According to r2SCAN+SOC, Zr_Sc in Cu1 Ir1 Sc2 [Fm3̄m, #225] (on 1 of 16 sublattice sites) has a substitution energy of 0.25 eV.
At the r2SCAN+D3(BJ) level, a sheet of VSe2 [Cmce] (2 layers) shows a net magnetic moment of 0.33 μB per atom.
At the PBEsol+DMFT level, VCrFe2 [F-43m] shows a largest lasting moment of a d shell in the paramagnet of 1.348 μB and a largest instantaneous moment of a d shell of 2.136 μB.
According to r²SCAN, the (10-10) surface of Sc4PdNi3 [R-3m] (5.2 Å film) has a surface energy of 1.53 J/m².
At the r²SCAN level, Pt1 Ru1 Sn1 Ti1 [Imm2, #44] shows a volume of 15.9 Å³ per atom.
At the HSE12s level, Cr5 W1 [C2/m, #12] shows a density of states within about 0.2 eV of the Fermi level of 0.418 states/eV per atom.
According to PBEsol, tetragonal iron disilicide has a density of states within about 0.2 eV of the Fermi level of 0.393 states/eV per atom and a mean Fermi velocity of 2.381 10⁵ m/s.
According to PBEsol, a (100) thin film of Co3 Ni2 Pt1 (~11 Å thick, indexed on the ordered crystal's axes, outermost Ni replaced by Cu) has a net magnetic moment of 1.08 μB per atom.
According to MACE-MPA-0+D3(BJ) (machine-learned potential), KCO₂H [Cmcm, #63] has a formation energy of -1.48 eV per atom. In experiments on KCO2H (Cmcm), the formation enthalpy is -1.409 eV/atom (298.15 K, critically evaluated thermochemical data).
According to vdW-DF-cx, Nb_Hf in Ca1 Hf1 P4 Y2 [P2/m, #10] (on 1 of 4 sublattice sites) (remark: doubtful: it includes the strain energy of another functional's geometry) has a substitution energy of 1.53 eV.
According to Stillinger-Weber (force field), Cd3ZnSe3Te [Cm] has a lowest optical phonon at the zone centre (negative if imaginary) of 65.54 cm⁻¹.
At the LDA level, a sheet of Bi5SbS3Te6 [Cm] (2 layers) (remark: doubtful) shows an electron affinity of 4.78 eV.